Computed values

formula	space group	case	theory	remark	result	experiment
rock-salt ZrC	Fm-3m	-	DFT-r2SCAN	-	heat of formation -1.07 eV atom⁻¹	formation enthalpy = -47.8 kcal/mol
VOBrI	-	sheet, on the lattice of NbOBrI	DFT-PBE	-	VBM depth below vacuum 5.46 eV	-
AlCo₂Ta	P4/mmm	-	AM05	-	lowest zone-center optical phonon frequency (negative if imaginary) 144.3 cm^-1	-
VIrO₄	P-42₁m	-	DFT-r2SCAN	doubtful: it includes the strain energy of another functional's geometry	heat of formation -1.80 eV atom⁻¹	-
GaScO₃	Cm	with the lattice vectors of InGaO₃	DFT-PBE	-	lowest zone-center optical phonon frequency (negative if imaginary) 86.57 cm^-1	-
TiVO₃	Pm-3m	P = 4 GPa	PBE+rVV10L	-	cell volume per atom 11.0 Å3/atom	-
Ti4CN3	C2/m	+1.6% uniaxial strain along [100]	optB88-vdW	-	D(E) averaged from about 0.2 eV below to about 0.2 eV above E_F 0.372 states/eV per atom	-
SnGeTe₄	Cmmm	-	MACE-MPA-0 (machine-learned potential)	doubtful: it relaxed to a cell whose proportions differ from the given one's by over 8%	heat of formation 0.11 eV atom⁻¹	-
CdSnS₂	P4/mmm	-	PET-MAD-S 1.6 (machine-learned potential)	-	cell volume per atom 22.4 Å3/atom	-
zinc-blende SnGe	-	-	DFT-PBEsol	-	cell volume per atom 28.8 Å3/atom	-
HfCo₃Rb₂F₁₂	R-3m	-	PBE+U	-	heat of formation -3.03 eV atom⁻¹	-
Sn₂Ag₃Cu₃	P4mm	-	PET-OMAD-S (machine-learned potential)	-	heat of formation 0.07 eV atom⁻¹	-
CdTe	I-4m2	with the lattice vectors of HgTe	DFT-PBEsol	doubtful	D(E) averaged from about 0.2 eV below to about 0.2 eV above E_F 0.355 states/eV per atom	-
cubic perovskite AgMgF3	Pm-3m	-	DFT (LDA)	-	compression modulus 116 GPa	-
γ-CuI	F-43m	+2% biaxial strain in the (111) plane	RPBE+U	-	cell volume per atom 31.2 Å3/atom	unstrained CuI (F-43m): volume = 29.08 Å³/atom (diffraction)
WSi₃C₄	P3m1	-	DFT-r2SCAN	-	heat of formation -0.01 eV atom⁻¹	-
PtNi2IrGe2Si2	Pm	-	PET-OMat-S (machine-learned potential)	-	heat of formation -0.42 eV atom⁻¹	-
PtNi	Pm-3m	-	DFT-PBE	-	D(E) averaged from about 0.2 eV below to about 0.2 eV above E_F 1.728 states/eV per atom; mean Fermi velocity ⟨v_F⟩ 3.130 10⁵ m/s; total energy with respect to the P2 structure 48.19 meV per atom	-
PVO₄	Cmmm	biaxial ε_∥ = +1.2%, (001) plane	DFT-r2SCAN	-	calculated E_gap 0.54 eV	-
Mo₂Nb₂CAs₃	P3m1	-	vdW-DF	-	heat of formation -0.14 eV atom⁻¹	-
SnGeSi₁₀	Cm	biaxial ε_∥ = -1%, (100) plane	DFT-r2SCAN	-	directionally averaged hole effective mass (harmonic mean) 0.207 m_e; ΔE vs. the undeformed cell 2.900 meV per atom; direction-averaged in-plane stress σ_ip (positive for tension) -2.185 GPa	-
Bi2Se3	-	sheet	DFT-PBEsol	-	VBM depth below vacuum 5.62 eV	-
SnMg₂SiAs₄	I-4	biaxial ε_∥ = -1%, (110) plane	DFT-PBE	doubtful: it includes the strain energy of another functional's geometry	ΔE vs. the undeformed cell 6.842 meV per atom	-
TiZrMn₂O₆	R3	-	DFT-HSE06	-	magnetic moment 0.00 Bohr magnetons per atom	-